Calculated properties

PBEsol run on orthorhombic CoPt [Pmma, no. 51] finished: volume per atom = 13 A^3/atom [measured: CoPt (P4/mmm): volume 13.34 Å³/atom (diffraction)]
PBE run on wurtzite boron nitride finished: volume per atom = 6 A^3/atom [measured: BN (F-43m): volume 5.91 Å³/atom (diffraction)]
r2SCAN run on tetragonal LiCu [P4/mmm, no. 123] finished: volume per atom = 13 A^3/atom
SevenNet-l3i5 (machine-learned potential) run on chalcopyrite Ga2PAs [I-42d] finished: volume per atom = 22 A^3/atom